Calculated properties

Experimentally, Cs2TeCl6 (Fm-3m) has a volume of 31.69 Å³/atom (diffraction). Within DFT (PBEsol), vacancy-ordered double perovskite Cs₂TeCl₆ (space group Fm3̄m) is found to have a V/N of 31.5 A^3/atom.
BaPtCd₃ (space group I4mm) was studied in HSE06 hybrid DFT, where its V/N equals 26.6 A^3/atom.
Within DFT (PBEsol), GaAl₄As₅ (space group Imm2) is found to have a V/N of 22.8 A^3/atom.
Within TM, CaYNO (space group P4/mmm) is found to have a V/N of 14.3 A^3/atom.
ZrW₂S₅Se (space group Cm) (at 6 GPa) was studied in rVV10, where its V/N equals 18.7 A^3/atom.
RuCoAl (space group Cmcm) was studied in HSE12, where its V/N equals 13.2 A^3/atom.
Fr₂PdH₆ (space group Fm3̄m) (at 2 GPa) was studied in PET-MAD-S 1.6 (machine-learned potential), where its V/N equals 20.3 A^3/atom.
Within r2SCAN+D3(BJ), ZrTiAs2 (space group P63mc) is found to have a V/N of 18.5 A^3/atom.
Within HSE06 hybrid DFT, TiNbMoRu (space group F4̄3m) is found to have a V/N of 15.4 A^3/atom.
Y₂MnFe₃Al₄C₂ (space group Fmmm) was studied in DFT (PBEsol), where its V/N equals 13.4 A^3/atom.
Within r2SCAN meta-GGA, Ag2InGaSe4 (space group I-4) is found to have a V/N of 26.5 A^3/atom.
Experiment gives unstrained Ru (P63/mmc) a volume of 13.55 Å³/atom (diffraction). Within HSE06 hybrid DFT, hcp Ru (space group P63/mmc) (+1.5% uniaxial strain along [11-20]) is found to have a V/N of 13.3 A^3/atom.
VSn₂S₃Se₃ (space group R3) (+2.4% biaxial strain in the (0001) plane) was studied in r2SCAN+D3(BJ)-ATM+SOC, where its V/N equals 23.9 A^3/atom.
MgCd₂Cl₆ (space group C2/m) was studied in rVV10, where its V/N equals 24.4 A^3/atom.
In the lab, unstrained CdF2 (Fm-3m) shows a volume of 13.03 Å³/atom (diffraction). fluorite CdF₂ (-0.75% uniaxial strain along [111]) was studied in r2SCAN meta-GGA, where its V/N equals 13.1 A^3/atom.
Within r2SCAN+rVV10, AlTe (space group R3m) is found to have a V/N of 31.4 A^3/atom.
Within r2SCAN meta-GGA, Na₂Ti₂O₅ (space group C2/m) is found to have a V/N of 13.5 A^3/atom.
LaAgAu₃ (space group Imm2) was studied in r2SCAN meta-GGA, where its V/N equals 21.8 A^3/atom.
Ge₂In₂STe₄ (space group P3̄m1) was studied in rev-vdW-DF2, where its V/N equals 28.0 A^3/atom.
Within r2SCAN meta-GGA, B₂SiGe₃P₂ (space group C2) is found to have a V/N of 16.4 A^3/atom.
Within DFT (PBEsol), KSr2O6I (space group R-3) (-1.5% biaxial strain in the (11-20) plane) is found to have a V/N of 15.1 A^3/atom.
Within MS2, ZrRu₃B (space group Pm3̄m) is found to have a V/N of 13.7 A^3/atom.
Measurements on ZrSe3 (P21/m) find a volume of 23.89 Å³/atom (diffraction). ZrSe₃ (space group P2₁/m) was studied in HSE06+D3(BJ), where its V/N equals 22.5 A^3/atom.
Rb2La2SSe3 (space group P3m1) was studied in SevenNet-0+D3(BJ) (machine-learned potential), where its V/N equals 32.4 A^3/atom.